DFT results

ramsdellite TiO2 [Pnma], at 10 GPa / PBEsol / cell volume per atom 10 A^3/atom; vs measured: TiO2 (Pnma) at ambient pressure: volume = 11.43 Å³/atom (diffraction)
Al3 In2 Ir1 Sc3 [P-62m] / LDA+SOC / electronic DOS in a window of about ±0.2 eV centered on the Fermi energy 0.403 states/eV per atom
InAuSb2 [Pmm2] / PBEsol+SOC (remark: doubtful: the cells may differ in a second way, such as a distortion that only some of them made, so their differences needn't come from the stated change) / electronic DOS in a window of about ±0.2 eV centered on the Fermi energy 0.420 states/eV per atom / average band velocity magnitude at EF 9.242 10⁵ m/s
In1 Ir2 Pb1 [P4/mmm], on the lattice of Ir2InGa / r²SCAN / lowest optical phonon frequency at Γ (imaginary shown as negative) 99.13 cm^-1
rhombohedral LaAlO3, -1% uniaxial strain along [11-20] / PBEsol / calculated lowest direct bandgap 3.534 eV; vs measured: unstrained LaAlO3 (perovskite, R-3c): band gap = 5.6 eV
Zn2SnGeSb4 [I-4] / PBEsol0 / calculated lowest direct bandgap 1.202 eV
Al2 Ba1 Mg1 Zn2 [P-3m1] / PBEsol (remark: without LO-TO splitting) / maximum zone-center phonon frequency (no LO-TO splitting) 276 cm^-1
Cd2 O8 Sn3 [C2/m] / LDA / conduction-band effective mass 0.21 m₀
Au1 Cu7 [Fm-3m] / PBEsol / lowest optical phonon frequency at Γ (imaginary shown as negative) 86.70 cm^-1 / EPC constant λ 0.139 / electron mean free path λ (300 K) 31.72 nm
Ag2 Cs1 O8 P2 Sc1 [P-3m1] / HSE12 / bulk elastic modulus 82 GPa
Bi2 Br1 La1 O4 [P4/mmm], -1.6% uniaxial strain along [100] / PBEsol / cell volume per atom 18 A^3/atom
Cl1 Na1, +0.8% biaxial strain in the (110) plane / LDA / energy relative to the unstrained structure 0.472 meV/atom / ⟨σ∥⟩ (tension positive) 0.461 GPa
Na2LiAu3C6 [R32] / PBEsol / E_f 0.3 eV atom⁻¹
Zr2Fe2Al [Immm], -1.5% uniaxial strain along [100] / r²SCAN / d_max from Al to its first coordination shell 2.526 angstrom / mean ε_trans 0.559 %
Ag1 Ir1 Ru2 [Pmmm] / PET-OMAD-S (machine-learned potential) / cell volume per atom 14 A^3/atom
Co1 In3 Ni2 [Cmmm] / LDA / electronic DOS in a window of about ±0.2 eV centered on the Fermi energy 0.611 states/eV per atom